## monoclinic Li2ZrO3 [C2/c, No. 15], (001)-plane biaxial strain: -0.5%
DFT (PBE) results
lattice constant a: 5.427 Å
lattice constant b: 9.030 Å
lattice constant c: 5.454 Å
density: 4.117 g/cm³
mean distance to the nearest neighbour: 2.080 Å
shortest distance from Li to its first shell of neighbours: 2.054 Å
experimental value: Li2ZrO3 (C2/c): a = 5.422, b = 9.022, c = 5.419 Å (neutron powder diffraction, on the paper's own axes); unstrained Li2ZrO3 (C2/c): density 4150 kg/m³, or 4.15 g/cm³ (298 K, theoretical density)

## goethite (HFeO2), (001)-plane biaxial strain: +1.5%
DFT (PBE) results
remark: not the ground state
lattice constant a: 10.08 Å
lattice constant b: 3.053 Å
lattice constant c: 4.622 Å
density: 4.148 g/cm³
mean distance to the nearest neighbour: 1.424 Å
shortest distance from O to its first shell of neighbours: 1.004 Å
experimental value: HFeO2 (Pnma): a = 9.913, b = 3.013, c = 4.58 Å (298 K, diffraction, on the paper's own axes); unstrained HFeO2 (goethite, Pnma): density 4.28 g/cm³ (specific gravity)

## tetragonal V2MoS6 [P42/mnm, No. 136], external pressure of 5 GPa
DFT (r2SCAN) results
lattice constant a: 5.666 Å
lattice constant c: 9.583 Å
density: 4.213 g/cm³
mean distance to the nearest neighbour: 2.253 Å
shortest distance from Mo to its first shell of neighbours: 2.348 Å
longest distance from Mo to its first shell of neighbours: 2.456 Å

## trigonal GaAl3As4 [P-3m1, No. 164], (11-20)-plane biaxial strain: -1.2%
DFT (PBEsol) results
lattice constant a: 3.725 Å
lattice constant c: 11.95 Å
density: 5.145 g/cm³
mean distance to the nearest neighbour: 2.607 Å
shortest distance from As to its first shell of neighbours: 2.597 Å
longest distance from As to its first shell of neighbours: 2.679 Å